Computed values

At the BEEF-vdW level, Ni3Fe (1 1 0) in P4/mmm (5.2 Å thick film) (remark: doubtful: it includes the strain energy of another functional's geometry) shows a surface energy γ of 2.22 J/m^2.
According to r²SCAN, substitutional vanadium on the Mo site in MoNi5 in F-43m (12.5% V substitution) has a density of states within about 0.4 eV of the Fermi energy of 0.953 states/eV per atom.
According to HSE06, a neutral Zr-on-Ta antisite defect (ZrTa) in Zr2TaRh in P4/mmm (32-atom simulation cell) has a density of states within about 0.4 eV of the Fermi energy of 0.684 states/eV per atom.
According to PBEsol, Ti substituting for Nb (site 4 of 4) in MgNb4O10 in P1 (1 in 8) has a ΔE_sub of -1.16 eV.
At the LDA level, a neutral Sn vacancy (next to 5 S and 1 Se) in a sheet of Sn2PtS5Se (27-atom cell) shows an ionization potential of 6.38 eV.
According to HSE06, a neutral Co interstitial in Sc3RuCoGa4 in P3 (27-atom cell, from the pure elements) (remark: doubtful: it includes the strain energy of another functional's geometry) has a formation energy of 2.30 eV.
According to optB88-vdW, SrMg2Pt in R3m (remark: doubtful: it includes the strain energy of another functional's geometry) has a formation energy of -0.56 eV per atom.
According to PET-MAD-S 1.6 (machine-learned potential), a neutral W vacancy in Ta5W in Cmmm (24-atom cell, Ta-rich) has a formation energy of 2.63 eV.
At the r²SCAN level, Na3Ca2BiO6 (0 0 1) in Fddd (5.0 Å thick film) shows an ionization potential of 4.02 eV.
According to HSEsol, the (001) surface of Sr5Se4Te in I4/m (12.6 Å film) has an electron affinity χ of 2.16 eV.
According to HSE06, substitutional Y on the La site (YLa) (next to 2 As, 1 Sb and 3 Te) in La6Sb2AsTe3 in P-1 (substituted fraction x = 1/18) has a ΔE_sub of 0.51 eV.
At the LDA level, Ag2CuSnSe4 (1 0 0) in I-42m (5.7 Å thick film) shows an E_vac − EF of 5.21 eV.
At the r²SCAN level, a neutral Ga-on-Sn antisite defect (GaSn) in La5Ga2Sn in I4/mcm (32-atom simulation cell) shows a mean radial displacement of the defect's first coordination shell (positive outward) of -0.077 angstrom and a largest displacement of a host atom of 0.238 angstrom.
According to optPBE-vdW, strontium zinc oxide (0 1 0) in Pna21 (10.8 Å thick film) has an ionization potential of 4.26 eV.
According to r²SCAN, MoNi3 in Pmmn has an atomic volume of 11.5 A^3/atom. In experiments on it, the volume is 11.90 Å³/atom (diffraction).
According to PBEsol, Fe5Pt2PdNi2 (1 1 0) in Pmmm (6.4 Å thick film) has an E_vac − EF of 5.06 eV.